Calculated properties

Task: estimate the r2SCAN result for cubic FeN$_4$ [Fd$\bar{3}$m].
Answer: visible light transmittance of a film 200 nm thick 6 %, 633 nm reflectivity 24 %, plasmonic quality factor −ε$_1$/ε$_2$ at 633 nm 0.21 and reflectivity difference ΔR between polarisations at λ = 633 nm 0 points

Q: What does r2SCAN+rVV10 give for KAuS [Cmcm]?
A: The E$_f$ is -0.84 eV atom⁻¹.

Q: What does HSE06 give for xenotime YPO4 [I41/amd]?
A: The calculated min. direct gap is 8.04 eV.
Experimentally, YPO4 (I41/amd) has an optical gap of 8.55 eV (powder, 7 K, exciton peak in VUV luminescence excitation spectrum).

Task: estimate the a learned potential, quasi-harmonic to first order, on a structure that the potential relaxed and DFT didn't result for cubic Y$_3$Pd$_4$Ag$_4$Sb$_4$ [P$\bar{4}$3m].
Answer: α$_L$ (directional avg., 300 K, ML potential) 13.3 ppm/K, average coefficient of linear thermal expansion between 300 and 1000 K from a machine-learned interatomic potential 13.6 ppm/K, thermodynamic Grüneisen parameter at 300 K computed with a machine-learned interatomic potential 2.01, thermal pressure coefficient at 300 K from a machine-learning potential 4.01 MPa/K, axial thermal expansivity along a at T = 300 K using a machine-learned force field 13.3 ppm/K and α$_b$ (300 K, MLIP) 13.3 ppm/K

Task: estimate the r2SCAN+rVV10 result for tetragonal Y$_2$Tl$_3$O$_2$ [P4/nmm].
Answer: net magnetic moment μ 0.00 μB/atom

Task: estimate the time-dependent LDA result for tetragonal HfReN [P4/nmm].
Answer: position of the main maximum of −Im(1/ε) in TD-DFT 25.5 eV

Q: What does HSE06 give for hexagonal Ba$_4$BeO$_3$Te$_2$ [P6$_3$/mmc]?
A: The calculated min. direct gap is 3.34 eV.

Q: What does r2SCAN+D4 give for trigonal TeS [P3$_2$21]?
A: The atomic volume is 29.3 Å³ per atom.

Task: estimate the r2SCAN result for orthorhombic Tl$_2$BeCl$_4$ [Pnma].
Answer: ε$_∞$ 3.71

Q: What does HSE06 give for Hg4SiS6 [Cc]?
A: The calculated min. direct gap is 1.34 eV, the calculated band gap including spin-orbit coupling is 1.30 eV, the ρ$_{calc}$ is 6.41 g/cm3 and the decomposition energy (negative if stable) is 11 meV atom⁻¹.
As measured, it has a density of 6.67 g/cm³ (monoclinic).

Task: estimate the PBEsol result for cubic Mg$_2$RuRh [Fm$\bar{3}$m] (wavelength: 633, thickness: 10).
Answer: mean absorption cross section per unit volume of a small sphere in water at wavelengths from 400 to 700 nm 28.1 μm² per μm³, mean absorption cross section per unit volume of a small sphere in water at wavelengths from 700 to 1350 nm 2.6 μm² per μm³ and average interband ε$_2$ from 800 to 2500 nm 23.8

Task: estimate the r2SCAN+rVV10 result for rhombohedral Li$_3$AgNb$_4$O$_{12}$ [R3].
Answer: atomic volume 10.8 Å³ per atom

Q: What does r2SCAN+rVV10 give for tetragonal ZnSb$_2$ [P4$_2$/mnm]?
A: The E$_f$ is 0.06 eV atom⁻¹.

Task: estimate the r2SCAN result for cubic Li$_2$NiPb [F$\bar{4}$3m].
Answer: calculated E$_{gap}$ 0.00 eV

Q: What does LDA give for KS2Cl7 [P-1]?
A: The TDDFT absorption depth at 30.4 nm is 179.6 nm, the TDDFT absorption depth at 58.4 nm is 11.2 nm, the TDDFT reflectance at 30.4 nm is 0.36 %, the TDDFT reflectance at 58.4 nm is 7.1 % and the α⁻¹(30.4 nm)/α⁻¹(58.4 nm) is 16.1.

Q: What does HSE06 give for trigonal NaPbLaCl$_6$ [P3]?
A: The calculated min. direct gap is 5.39 eV.

Q: What does r2SCAN+rVV10 give for tetragonal ordered Mg$_{0.5}$Cd$_{0.5}$SnP$_2$ [I$\bar{4}$]?
A: The E$_f$ is -0.28 eV atom⁻¹.

Task: estimate the isotropic Eliashberg theory in PBEsol result for rhombohedral LiSn$_2$Sb$_2$ [R$\bar{3}$m].
Answer: isotropic Eliashberg T$_c$ 1.8 K

Q: What does HSE06 give for Pb4Bi2O7 [C2/m]?
A: The calculated E$_{gap}$ is 2.29 eV.

Task: estimate the PBE result for tetragonal Nb$_2$Si [I4/mcm].
Answer: ρ$_{calc}$ 7.21 g/cm3, decomposition energy (negative if stable) 23 meV atom⁻¹, cohesive energy 6.77 eV atom⁻¹ and N(E$_F$) 0.67 per eV per atom

Task: estimate the r2SCAN result for monoclinic Be(N$_3$)Cl [P2/c].
Answer: static dielectric constant 4.7

Q: What does HSE06, on the structure from r2SCAN give for orthorhombic WOBr$_3$ [Immm]?
A: The electronic contribution to the relative permittivity at the HSE06 level is 5.16.

Task: estimate the HSE06 result for cubic Al$_4$C$_3$ [Fd$\bar{3}$m].
Answer: E$_f$ -0.17 eV atom⁻¹
In the lab, Al4C3 (R-3m) shows a formation enthalpy of -209 kJ/mol (298 K).

Task: estimate the r2SCAN result for inverse perovskite La$_3$InN.
Answer: intrinsic resistivity at 300 K 40.2 μΩ-cm